Simulation summary

When paramontroseite vanadium(IV) oxide (space group Pnma, #62) (biaxially strained by +2.4% in the (010) plane) is calculated with optB86b-vdW+SOC, the net magnetization is 0.33 μ_B/atom.
We ran r2SCAN+D3(BJ) on trigonal Ti3SeO5 (space group P31m, #157) and found that its calculated lowest direct bandgap is 2.177 eV.
We ran WC on orthorhombic SrZnC2N4 (space group Cmcm, #63) (remark: doubtful: it includes the strain energy of another functional's geometry) and found that its formation energy per atom is -0.50 eV per atom.
When tetragonal Y2ScInN4 (space group I4/mmm, #139) (under 6 GPa) is calculated with DD-RSH-CAM, the calculated lowest direct bandgap is 1.713 eV.
When rhombohedral Hf2GaC (space group R-3m, #166) is calculated with WC, the density of states N(E) averaged over approximately E_F ± 0.2 eV is 0.276 states/eV per atom and the mean magnitude of the group velocity on the Fermi surface is 6.150 10⁵ m/s.
We ran HSE06 on trigonal Mo3Cu2Al3 (space group P3m1, #156) and found that its density of states N(E) averaged over approximately E_F ± 0.2 eV is 0.447 states/eV per atom.
When orthorhombic Zr2AuAg (space group Pmm2, #25) is calculated with HSE12s+SOC, the density of states N(E) averaged over approximately E_F ± 0.2 eV is 0.750 states/eV per atom and the mean magnitude of the group velocity on the Fermi surface is 4.247 10⁵ m/s.
We ran N12 on tetragonal Hf2Ge2SeS (space group P4mm, #99) and found that its incompressibility is 132 GPa.
We ran PBEsol on BaLuO6I (space group P312) (+3% biaxial strain in the (0001) plane) and found that its calculated lowest direct bandgap is 2.021 eV.
When cubic Zr3SnO8 (space group P-43m, #215) is calculated with HSE06, the calculated E_gap is 5.82 eV.
We ran HSE06+D3(BJ) on monoclinic HfSnTe4 (space group C2/m, #12) and found that its softest optical mode frequency at q = 0 (negative if unstable) is 33.06 1/cm.
We ran PBEsol on AlGeP (space group P3m1) and found that its formation energy per atom is -0.33 eV per atom.
We ran PBEsol on orthorhombic ordered Ge0.7Sn0.3 (space group Imm2, #44) and found that its softest optical mode frequency at q = 0 (negative if unstable) is 43.69 1/cm.
When rhombohedral NaCaSeCl (space group R3m, #160) is calculated with PET-OMat-S (machine-learned potential), the softest optical mode frequency at q = 0 (negative if unstable) is 87.47 1/cm, the lattice thermal conductivity (κ_xx + κ_yy + κ_zz)/3 at 300 K is 1.366 W/mK, the phonon thermal conductivity perpendicular to the c-axis at 300 K is 1.649 W/mK, the lattice thermal conductivity κ_L along c at 300 K is 0.802 W/mK and the κ_l,avg (300 K, no isotope scattering) is 1.373 W/mK.
We ran HSE06 on Li2KInCl6 (space group R-3) and found that its calculated lowest direct bandgap is 5.439 eV.
We ran PET-OMat-S (machine-learned potential) on monoclinic Au2SiSe3 (space group Cc, #9) and found that its incompressibility is 15 GPa.
When tetragonal Zr2Si2TeSe (space group P4mm, #99) is calculated with PBEsol, the incompressibility is 87 GPa.
When tetragonal Ti2Ga (space group I4/mmm, #139) is calculated with HSE06, the calculated E_gap is 0.00 eV.
When monoclinic ZrSnS4 (space group P2/m, #10) is calculated with rVV10, the Hill shear modulus is 19.29 GPa, the Young's modulus (Voigt–Reuss–Hill average) is 49.24 GPa and the ν_VRH is 0.277.
When A15 Cr3Pt (space group Pm-3n, #223) (under 6 GPa) is calculated with PBEsol (remark: without LO-TO splitting), the top zone-centre optical mode is 267 1/cm.
We ran PET-OMat-S (machine-learned potential) on rhombohedral SrIn2P2 (space group R-3m, #166) and found that its incompressibility is 50 GPa.
When tetragonal SrMnCoP2 (space group I-4m2, #119) is calculated with PET-OMat-S (machine-learned potential), the formation energy per atom is -0.86 eV per atom.
When titanium(III) nitride is calculated with LDA, the V/N is 9.1 Å³ per atom. In experiments on it, the volume is 9.49 Å³/atom (diffraction).
When cubic NiCu (space group Pm-3m, #221) is calculated with PBEsol, the density of states N(E) averaged over approximately E_F ± 0.2 eV is 1.719 states/eV per atom, the mean magnitude of the group velocity on the Fermi surface is 1.810 10⁵ m/s, the near-E_F spin polarization is -34.33 % and the largest on-site spin moment is 0.149 μ_B.